DFT results

When trigonal Al$_{2}$Ga in P$\bar{3}$m1, no. 164 (+2.4% isotropic strain within the (0001) plane) is calculated with PET-OMat-S (machine-learned potential), the volume is 17.5 Å³ per atom.

When orthorhombic NiCoGeSi in Pmc2$_{1}$, no. 26 is calculated with LDA, the volume is 12.0 Å³ per atom.

We ran PBE on trigonal ordered Cd$_{0.5}$Zn$_{0.5}$Te in P3m1, no. 156 and found that its volume is 32.5 Å³ per atom.

We ran MACE-MPA-0 (machine-learned potential) on orthorhombic BiIn in Immm, no. 71 and found that its volume is 30.6 Å³ per atom. In the lab, BiIn (P4/nmm) shows a volume of 29.88 Å³/atom (diffraction).

When rhombohedral Ge$_{2}$BiGaTe$_{5}$ in R3m, no. 160 is calculated with rev-vdW-DF2, the volume is 29.5 Å³ per atom.

We ran SevenNet-l3i5 (machine-learned potential) on orthorhombic TiZrHfN$_{3}$ in Imm2, no. 44 (ε_[100] = -0.75%, uniaxial) and found that its volume is 11.2 Å³ per atom.

When monoclinic AlMgNaS$_{3}$ in C2/c, no. 15 is calculated with MACE-MPA-0 (machine-learned potential), the volume is 21.5 Å³ per atom.

We ran SevenNet-0 (machine-learned potential) on monoclinic PdPt$_{3}$Si$_{4}$ in Pm, no. 6 (ε_[100] = -2%, uniaxial) and found that its volume is 15.3 Å³ per atom.